formula & space group & system & functional & remark & result & experimental value \\
\hline
NaO$_4$I & C2/c, monoclinic & calcium at the sodium position (Ca$_\text{Na}$), substituted fraction x = 1/4 & WC & doubtful: it includes the strain energy of another functional's geometry & ΔE$_{sub}$ -3.43 eV & - \\
Ga$_2$ZnY & P4/mmm, tetragonal & lanthanum at the yttrium position (La$_\text{Y}$), substituted fraction x = 1/8 & vdW-DF3-opt2 & doubtful: it includes the strain energy of another functional's geometry & ΔE$_{sub}$ 0.54 eV & - \\
Ti$_3$WHfC$_5$ & R3m, rhombohedral & neutral titanium vacancy (V$_\text{Ti}$) (site 3 of 3), 40-atom simulation cell, with respect to the elemental phases & PET-OMAD-S (machine-learned potential) & - & ΔE$_f$ 9.02 eV & - \\
SnGeSiO$_6$(11$\bar{2}$0) slab & P312, trigonal & film 9.6 angstroms in thickness & r2SCAN+rVV10 & - & electron affinity χ 5.86 eV & - \\
Cu$_2$RhFe(100) slab & I$\bar{4}$m2, tetragonal & film 3.7 angstroms in thickness & MACE-MPA-0 (machine-learned potential) & - & surface energy γ 1.61 J m-2 & - \\
YRhBi2 & P4/nmm & (100) surface, 9.0 Å film & PET-MAD-S 1.6 (machine-learned potential) & - & surface energy γ 0.65 J m-2 & - \\
anticotunnite Li$_2$O(010) slab & - & film 7.7 angstroms in thickness & HSE06 & - & surface energy γ 0.85 J m-2 & - \\
Zn$_4$SSe$_3$ & P$\bar{4}$3m, cubic & neutral zinc vacancy (V$_\text{Zn}$), supercell of 32 atoms & LDA & doubtful: the moment doesn't fit the electron count, so bands are partly filled on this k-mesh & total magnetization of the cell 0.865 μB; highest spin magnetic moment among all atomic sites 0.161 μB & - \\
InScYN$_3$ & C2, monoclinic & titanium at the indium position (Ti$_\text{In}$) (site 1 of 2), substituted fraction x = 1/6 & HSE06 & doubtful: it includes the strain energy of another functional's geometry & ΔE$_{sub}$ -3.05 eV & - \\
Ti$_2$O$_3$ & Immm, orthorhombic & - & r²SCAN & - & unit-cell parameter a 2.960 Å; b-axis lattice constant 3.949 Å; lattice constant c 8.985 Å & - \\
MoTe$_2$ & P$\bar{6}$m2, hexagonal & two-dimensional structure, 2 ML & r2SCAN+rVV10 & doubtful & reciprocal of the direction-averaged inverse hole effective mass 0.623 m₀ & - \\
Mg$_3$BN$_3$ & P4/mmm, tetragonal & tin at the boron position (Sn$_\text{B}$), substituted fraction x = 1/4 & PBEsol & - & ΔE$_{sub}$ 5.50 eV & - \\
Sn$_3$Cu$_{10}$ & P6$_3$/m, hexagonal & lithium at the copper position (Li$_\text{Cu}$) (site 1 of 4), substituted fraction x = 1/20 & LDA & - & ΔE$_{sub}$ -0.83 eV & - \\
MnW$_4$(100) slab & I4/m, tetragonal & film 3.4 angstroms in thickness & PBEsol & - & DOS near E$_F$ (about ±0.2 eV) 0.997 states/eV per atom; spin polarization ratio near the Fermi energy -17.23 %; highest spin magnetic moment among all atomic sites 2.809 μB & - \\
Al$_4$CdSbAs$_3$Se & Pm, monoclinic & - & EV93 & - & reciprocal of the direction-averaged inverse hole effective mass 0.319 m₀ & - \\
Ba2LaRuO6 & Fm-3m & - & r2SCAN+D3(BJ)-ATM & not the ground state & highest spin magnetic moment among all atomic sites 1.816 μB & Ba2LaRuO6 (P-1): ordered moment 1.96 μB (powder, for Ru, neutron diffraction) \\